- Br3GaLa3 [Pm-3m]: PBE unit-cell edge length a 6.145 Å, ρ_calc 5.196 g cm⁻³, average distance from each atom to its closest neighbor 3.073 Å [experiment: a = 6.075 Å (diffraction)]